Simulation summary

| Crystal | Symmetry | Theory | Remark | Formation energy [eV per atom] | observed |
|---|---|---|---|---|---|
| intermetallic Ta$_{3}$Ru$_{2}$ | R$\bar{3}$m, rhombohedral | DFT (LDA) | doubtful: it includes the strain energy of another functional's geometry | 0.2 | - |
| Sr2Si3O8 | C2/m | DFT-PBEsol | - | -2.9 | - |
| intermetallic MgLa$_{2}$Zn$_{3}$Al$_{4}$ | P$\bar{4}$m2, tetragonal | DFT-PBEsol | - | -0.4 | - |
| hexagonal VB$_{2}$ | - | TM | - | -0.8 | formation enthalpy -212 kJ/mol, or -0.733 eV per atom (at 298 K, by solute-solvent drop calorimetry) |